Computed values

When Ca replacing La (CaLa) in Mg10LaPd2 [Fmmm] (1 in every 4 substituted) is calculated with BEEF-vdW, the DOS near E_F (about ±0.4 eV) is 0.528 states/eV per atom.

We ran DFT (r2SCAN) on the (100) TiPd3 surface [I4/mmm] (5.8 Å thick film) and found that its E_surf is 2.1 J/m².

When a neutral N vacancy (VN) (next to 3 Sc and 3 Ti) in Sc3Ti5N8 [R-3m] (32-atom supercell) is calculated with hybrid DFT (HSE06), the DOS near E_F (about ±0.4 eV) is 0.280 states/eV per atom.

When the (110) MoMnIrSi surface [F-43m] (4.2 Å thick film) is calculated with PBEsol+SOC (remark: doubtful: it includes the strain energy of another functional's geometry), the E_surf is 2.5 J/m².

We ran DFT (r2SCAN) on O replacing N (ON) (site 1 of 2) in ordered Ga2.5Al0.5NP2 [Cm] (1 in every 6 substituted) and found that its cell length a is 13.52 Å, its cell parameter along the b axis is 3.699 Å, its c-axis length is 8.585 Å, its average distance from the dopant site to its 4 nearest neighbors is 2.231 Å and its relative change in mean atomic volume is 1.395 %.

As measured, Fe3Ge (Pm-3m) has an ordered moment of 2.2 μB (for Fe, by magnetisation measurements). We ran HSEsol on D03 Fe3Ge and found that its DOS near E_F (about ±0.4 eV) is 0.584 states/eV per atom, its spin polarization P close to the Fermi level is -62.91 % and its maximum atom-resolved spin moment is 2.989 μ_B.

When a neutral vanadium vacancy (Vac_{V}) (site 4 of 4) in V8GaC4 [P-1] (26-atom cell, μ_i = μ_i(pure element)) is calculated with DFT (LDA) (remark: doubtful: it includes the strain energy of another functional's geometry), the formation energy E_f is 4.3 eV.

When Sn replacing Al (SnAl) in Cu2ZnAlSe4 [I-42m] (1 in every 4 substituted) is calculated with SCAN+rVV10, the DOS near E_F (about ±0.4 eV) is 0.453 states/eV per atom.

We ran PBEsol+DMFT on Ti3Co3NiPtAl2 [Cm] and found that its computed band gap is 0.0 eV.

We ran MN15-L on a neutral Sc vacancy (site 3 of 4) in Sc5Al3N8 [P4mm] (32-atom cell) (remark: doubtful) and found that its net μ_spin per cell is 0.333 μ_B and its maximum atom-resolved spin moment is 0.397 μ_B.

We ran DFT-PBEsol on Mn2CoGe [P4/mmm] and found that its DOS near E_F (about ±0.4 eV) is 0.915 states/eV per atom, its spin polarization P close to the Fermi level is -7.07 % and its maximum atom-resolved spin moment is 2.210 μ_B.

We ran DFT-PBEsol on the (110) surface of MgLa2Zn [P4/mmm] (8.0 Å film) (remark: doubtful) and found that its DOS near E_F (about ±0.2 eV) is 1.075 states/eV per atom.

We ran DFT (r2SCAN) on the (100) surface of GdCu2Ge2 [I4/mmm] (8.1 Å film) and found that its work function φ is 4.4 eV.

We ran hybrid DFT (HSE06) on the (100) Ni3Cu surface [Imm2] (3.7 Å thick film) and found that its DOS near E_F (about ±0.2 eV) is 0.208 states/eV per atom and its maximum atom-resolved spin moment is 1.122 μ_B.

We ran HISS on Cu substituting for Ir in TaIrNiZn [I-4m2] (1 in 8) and found that its DOS near E_F (about ±0.4 eV) is 0.220 states/eV per atom.

When Ga replacing Al (GaAl) (3-fold site) in RhAl3 [P6_3/mmc] (1 in every 24 substituted) is calculated with AM05 (remark: doubtful: it includes the strain energy of another functional's geometry), the substitution energy E_sub is 0.3 eV.

We ran MS0 on the (100) FrCuO surface [Cmcm] (12.2 Å thick film) (remark: doubtful: it includes the strain energy of another functional's geometry) and found that its E_surf is 0.2 J/m².

We ran HSEsol on the (11-20) SrIrNiZn surface [R3m] (8.4 Å thick film) and found that its DOS near E_F (about ±0.2 eV) is 0.445 states/eV per atom.

When Ga replacing Si (GaSi) in LiNi2Si [Fm-3m] (1 in every 8 substituted) is calculated with PET-OMAD-S (machine-learned potential), the substitution energy E_sub is 0.7 eV.

We ran r²SCAN+SOC on a two-dimensional (2D) nanosheet of Mo2ReSSe5 [Cm] (1 monolayer) (remark: doubtful) and found that its work function φ is 4.2 eV.

When Cd substituting for Sn in Ca2SnO4 [Pbam] (1 in 4) is calculated with MS-B86bl, the net μ_spin per cell is 1.999 μ_B and the maximum atom-resolved spin moment is 0.260 μ_B.

When trirutile zinc tantalate is calculated with MACE-MPA-0 (machine-learned potential), the E_f is -2.7 eV per atom.

We ran DFT-PBEsol on the (100) Cr2As surface [P4/nmm] (10.5 Å thick film) (remark: doubtful) and found that its DOS near E_F (about ±0.2 eV) is 0.821 states/eV per atom, its spin polarization P close to the Fermi level is -8.82 % and its maximum atom-resolved spin moment is 2.989 μ_B.

When Nb replacing Ti (NbTi) in Ti2Pd2GaSb [I-42d] (Nb doping level: 25%) is calculated with DFT (r2SCAN), the cell length a is 6.088 Å, the c-axis length is 12.14 Å, the average distance from the dopant site to its 10 nearest neighbors is 2.884 Å and the relative change in mean atomic volume is 0.920 %.

We ran MACE-MPA-0 (machine-learned potential) on a neutral La vacancy (VLa) in lanthanum aluminum germanide [P-6m2] (24-atom cell, μ_i = μ_i(pure element)) and found that its formation energy E_f is 3.3 eV.

When SrMgCu10 [Pmmm] is calculated with DFT (r2SCAN), the cell length a is 4.023 Å, the cell parameter along the b axis is 5.007 Å and the c-axis length is 8.691 Å.

When a neutral Si antisite on the Ge site (SiGe) (site 1 of 2) in PdCo7Si2Ge2 [Pm] (24-atom cell, μ_i = μ_i(pure element)) is calculated with PET-OMat-S (machine-learned potential), the formation energy E_f is -0.8 eV.

We ran MACE-MPA-0 (machine-learned potential) on the (010) surface of SrCa5O6 [C2/m] (5.1 Å film) and found that its E_surf is 1.6 J/m².

We ran DFT-PBEsol on a slab cut parallel to the (110) plane of Zr5In3 (~8 Å thick ({101} of the parent tetragonal lattice), outermost In replaced by Ga) and found that its DOS near E_F (about ±0.2 eV) is 1.370 states/eV per atom.

We ran DFT-PBEsol on the (110) Nb2CrMn surface [Fm-3m] (6.5 Å thick film) and found that its work function φ is 4.6 eV.

We ran hybrid DFT (HSE06) on the (100) ordered In0.4Ga0.4Al0.2N surface [C2] (7.4 Å thick film) and found that its computed minimum vertical band gap is 1.365 eV.

When the (10-10) discandium trisulfide surface [R-3c] (3.7 Å thick film) is calculated with HISS, the electron affinity (EA) is 3.4 eV.